DFT results

Compound  Symmetry  Case  Method  Remark  Theoretical electronic band gap [eV]  lab value
triclinic Cu3Nb2O8  P-1, no. 2  -  DFT (r2SCAN)  not the ground state  0.71  Cu3Nb2O8 (P-1): band gap 2.5 eV (film, 145 nm, 295 K, UV-vis absorption edge)
tetragonal Ba2HfS2Se2  I4/mmm, no. 139  -1.2% biaxial strain in the (001) plane  DD-r²SCANH  -  1.74  -